orthorhombic HgSnBiSb in No. 24
functional: PBEsol
remark: without LO-TO splitting
highest-frequency Γ mode without LO–TO splitting: 165 1/cm

monoclinic RbTlPdF3Br in No. 6, (001) plane strained biaxially by +1%
functional: GW (G0W0 from HSE06)
calculated electronic band gap: 4.89 eV

triclinic ZnTaVO6 in No. 1, (001) plane strained biaxially by +1%
functional: PBEsol
strain energy: 0.721 meV per atom
mean biaxial stress (tension positive): 0.808 GPa

2H-WS2, +2.25% [11-20]/[0001] shear strain
functional: rVV10
remark: without LO-TO splitting
highest-frequency Γ mode without LO–TO splitting: 418 1/cm
observed: unstrained WS2 (P63/mmc): highest zone-centre phonon = 438.3 cm⁻¹ (powder, 300 K, infrared reflectance)